Calculated properties

With LDA, we obtain for SrCaMgAsBi (Cmc2₁, orthorhombic) a lowest q = 0 optical phonon frequency ν_opt (minus sign if imaginary) of 43.14 cm⁻¹. With MACE-MPA-0 (machine-learned potential), we obtain for W₂Ru (Cmmm, orthorhombic) (remark: without LO-TO splitting) a maximum zone-center phonon frequency (no LO-TO splitting) of 177 cm⁻¹. Calculations on V₁₀CoNi (C2/m, monoclinic) with GGA-PBEsol yield a density of states N(E) averaged over approximately E_F ± 0.4 eV of 1.179 states/eV per atom, a Voigt–Reuss–Hill shear modulus of 62.85 GPa, an aggregate Young's modulus Y (VRH) of 171.6 GPa, a frequency of the highest optical mode at Γ in the computed cell of 311.9 cm⁻¹, a Poisson's ratio (Voigt–Reuss–Hill average) of 0.365 and a v_L (polycrystal) of 6.493 km/s. With GGA-PBEsol, we obtain for ordered Hg₀.₂Zn₀.₈Te (Imm2, orthorhombic) (remark: without LO-TO splitting) a maximum zone-center phonon frequency (no LO-TO splitting) of 188 cm⁻¹. With r²SCAN, we obtain for W₃Te₄ (P6₃/m, hexagonal) (under uniaxial strain of +1.5% in the [11̄00] direction) a density of states N(E) averaged over approximately E_F ± 0.4 eV of 0.567 states/eV per atom, a strain energy per atom of 0.992 meV atom⁻¹ and a σ_uniaxial (tensile > 0) of 0.882 GPa. Calculations on Nb₃C₂ (R3m, rhombohedral) with GGA-PBEsol yield a calculated density of 7.872 g/cm3, a mean NN distance of 2.162 Å, a lattice constant a of 3.134 Å, a c-axis lattice parameter of 22.52 Å and an average Nb-site bond length (first coordination sphere) of 2.199 Å. With r²SCAN+D3(BJ), we obtain for Rb2Na4Ag2SO3 (Pm) (remark: doubtful: it includes the strain energy of another functional's geometry) an enthalpy of formation of -1.09 eV/atom. Calculations on Mn₂GeTe₄ (I4̄2m, tetragonal) with r²SCAN (remark: doubtful: it relaxed to a cell whose proportions differ from the given one's by over 8%) yield a v_L (polycrystal) of 2.821 km/s, an aggregate shear-wave velocity V_S of 1.480 km/s and a Debye characteristic temperature from elastic data of 153.4 K. Calculations on ordered Mg₀.₅Zn₀.₅S (I4̄2d, tetragonal) (under uniaxial strain of +3% in the [110] direction) with GGA-PBEsol yield a lowest q = 0 optical phonon frequency ν_opt (minus sign if imaginary) of 99.20 cm⁻¹. Calculations on rock-salt AgCl (Fm-3m) with GGA-PBEsol yield an average volume per atom of 20.2 Å³ per atom. As measured, AgCl (Fm-3m) has a volume of 21.33 Å³/atom (diffraction). With GGA-PBEsol, we obtain for Tl5P3S3 (Pmm2) a frequency of the highest optical mode at Γ in the computed cell of 314.2 cm⁻¹. Calculations on ordered GaP₀.₈Sb₀.₂ (R3m, rhombohedral) (at p = 4.5 GPa) with GFN1-xTB (tight binding) yield an average volume per atom of 22.3 Å³ per atom. With LDA, we obtain for Ag₄TiS₄ (I4̄2m, tetragonal) (remark: doubtful: it includes the strain energy of another functional's geometry) an enthalpy of formation of -0.52 eV/atom. With HSE06, we obtain for RhCu₂Al (F4̄3m, cubic) a lowest q = 0 optical phonon frequency ν_opt (minus sign if imaginary) of 158.2 cm⁻¹. Calculations on Sc₃Ru₂Cu (Cmmm, orthorhombic) with PET-OMat-S (machine-learned potential) yield a lowest q = 0 optical phonon frequency ν_opt (minus sign if imaginary) of 86.61 cm⁻¹. Calculations on FrLiCdTeSe (C222₁, orthorhombic) with GGA-PBEsol yield an electron band mass of 0.15 m_e. Calculations on NaZrS₂ (R3̄m, rhombohedral) with r²SCAN yield a computed VBM–CBM gap of 0.00 eV. With LDA, we obtain for Ti₃TaIr₂ (Cmmm, orthorhombic) an average volume per atom of 14.8 Å³ per atom. With SG4, we obtain for Ti₅VC₃N₃ (P3m1, trigonal) an enthalpy of formation of -1.32 eV/atom. With SCAN+rVV10, we obtain for Tl₂H₂I₃Br (Fmm2, orthorhombic) ((001) plane strained biaxially by +0.5%) an average volume per atom of 31.5 Å³ per atom. Calculations on MgZn2Al3 (P2/m) with revTPSS yield a density of states N(E) averaged over approximately E_F ± 0.4 eV of 0.343 states/eV per atom. Calculations on Na5CuSb2 (R-3m) with GGA-PBEsol (remark: doubtful) yield a total (electronic + ionic) dielectric constant of 21.0. Calculations on La3H3I2ClBr3 (Cm) with rVV10 yield an incompressibility of 25 GPa. With BEEF-vdW, we obtain for CsSrH₂F (P4/mmm, tetragonal) (at p = 1.5 GPa) a computed minimum vertical band gap of 3.037 eV.